- hcp calcium [P6₃/mmc]: PBEsol volume 40.7 Å³/atom [measured: Ca (Fm-3m): volume 43.63 Å³/atom (299 K, diffraction)]
- Ba4In2S5Te2 [P4/mbm]: PBE volume 30.9 Å³/atom
- In₃NPAs [P3m1]: PBEsol volume 22.7 Å³/atom
- Y₄Ti₃NiO₁₂ (yttrium titanium nickel oxide) [P1̄]: SevenNet-0 (machine-learned potential) (remark: not the ground state) volume 11.7 Å³/atom
- intermetallic WMo [C2/m]: MACE-MPA-0 (machine-learned potential) volume 15.9 Å³/atom
- SnSi₂Ge₃ [P3m1]: PBEsol volume 23.7 Å³/atom
- intermetallic Ta₃Nb₃Fe₇ [R3m]: SevenNet-l3i5 (machine-learned potential) volume 14.1 Å³/atom
- Be3PBi [Pmm2]: SevenNet-0 (machine-learned potential) (remark: doubtful: it relaxed to a cell whose proportions differ from the given one's by over 8%) volume 16.8 Å³/atom
- La2AlGaO6 [R-3]: PBEsol volume 11.3 Å³/atom
- Hf₂TiN₃ (hafnium titanium nitride) [C2/m]: PET-OMat-S (machine-learned potential) volume 11.1 Å³/atom
- intermetallic Fe₂Co₃Al [P4/mmm]: EAM (force field) volume 11.9 Å³/atom
- SnGeSi8C10 [C222]: GFN1-xTB (tight binding) volume 11.5 Å³/atom